Calculated properties

Formula & Space group & Case & Theory & Remark & Result & expt. \\
\hline
HfSiC2 & P-4m2 & - & PET-MAD-S 1.6 (machine-learned potential) & - & shear modulus (Hill average) 61.87 GPa; Young's modulus (Hill average) 165.6 GPa; elastic constant C11 307.1 GPa; elastic constant C12 83.18 GPa; elastic constant C13 140.8 GPa; elastic constant C33 200.2 GPa & - \\
CsRb3Br4 & Pm-3m & - & PET-OMAD-S (machine-learned potential) & - & volume 41.9 Å³ per atom & - \\
SnSi2 & P3m1 & - & PET-OMAD-S (machine-learned potential) & without LO-TO splitting & top optical phonon 447 cm⁻¹ & - \\
Nb2CN & P3m1 & - & r2SCAN & - & volume 13.6 Å³ per atom & - \\
AlBP2 & R3m, no. 160 & - & LDA & - & mean electron mass 0.32 electron masses & - \\
MoNbTa & I4mm, no. 107 & - & revPBE & - & density of states within about 0.2 eV of the Fermi level 0.875 states/eV per atom; mean Fermi velocity 5.316 10⁵ m/s & - \\
C2SnTi & P-4m2, no. 115 & - & PBEsol & - & lowest optical phonon at the zone centre (negative if imaginary) 162.6 cm⁻¹; mean lattice thermal conductivity at 300 K 63.79 W/(m K); lattice thermal conductivity across the c axis at 300 K 76.66 W/(m K); mean lattice thermal conductivity at 300 K with a single isotope of each element 76.99 W/(m K) & - \\
zinc-blende CdTe & - & +1.5% (001) biaxial strain & GW (G₀W₀@PBE) & - & calculated smallest direct gap 1.325 eV & unstrained CdTe (F-43m): band gap = 1.56 eV (bulk) \\
NaCl-type BaSe & - & P = 8 GPa & rev-vdW-DF2 & - & volume 31.0 Å³ per atom & BaSe (Fm-3m) at ambient pressure: volume = 35.94 Å³/atom (diffraction) \\
AlCu2Ni & F-43m, no. 216 & - & EAM (force field) & without LO-TO splitting & top optical phonon 278 cm⁻¹ & - \\
Al2AsInN2 & I-4m2, no. 119 & - & PET-OMat-S (machine-learned potential) & - & energy of formation -0.40 eV per atom & - \\
AgCuSn2 & P-3m1, no. 164 & - & r2SCAN & - & density of states within about 0.2 eV of the Fermi level 0.332 states/eV per atom; mean Fermi velocity 10.72 10⁵ m/s; shear modulus (Hill average) 29.58 GPa; Young's modulus (Hill average) 78.45 GPa; elastic constant C11 112.6 GPa; elastic constant C12 65.17 GPa & - \\